Calculated properties

| compound | symmetry | case | measured | functional | remark | V/N [Å^3/atom] |
|---|---|---|---|---|---|---|
| Al2S3 | R-3 | - | - | LDA | - | 17 |
| InF3 | Pm-3m | - | InF3 (R-3c): volume 15.19 Å³/atom (diffraction) | r²SCAN | - | 18 |
| CrVAs2Cl2 | P-6m2 | uniaxial strain ε = -0.5% along [11-20] | - | rev-vdW-DF2 | doubtful | 18 |
| AuCd3 | Pm-3m | +0.8% (001) biaxial strain | unstrained AuCd3 (P63cm): volume 20.38 Å³/atom (diffraction) | PBEsol | - | 19 |
| HfZrO4 | Cmmm | - | - | LDA | - | 12 |
| MgSiO3 | R3c | +1.2% (0001) biaxial strain | unstrained MgSiO3 (Pbca): volume 10.42 Å³/atom (diffraction) | rigid-ion Morse (force field) | - | 9 |
| PtInAl | F-43m | +3.6% (001) biaxial strain | - | r²SCAN | - | 20 |
| antiperovskite Sc3InB | Pm-3m | at 6 GPa | Sc3InB (Pm-3m) at ambient pressure: volume 18.96 Å³/atom (diffraction) | r²SCAN | - | 19 |
| GaBBi2 | P3m1 | -0.8% biaxial strain in the (0001) plane | - | PBE | - | 27 |
| In5P3Sb2 | R3m | - | - | PET-MAD-S 1.6+D3(BJ) (machine-learned potential) | - | 29 |
| Ni2MnIn | Fm-3m | - | volume 14.01 Å³/atom (diffraction) | r²SCAN | - | 14 |
| Hf7V | P-6m2 | +2% (0001) biaxial strain | - | PET-OMAD-S (machine-learned potential) | - | 21 |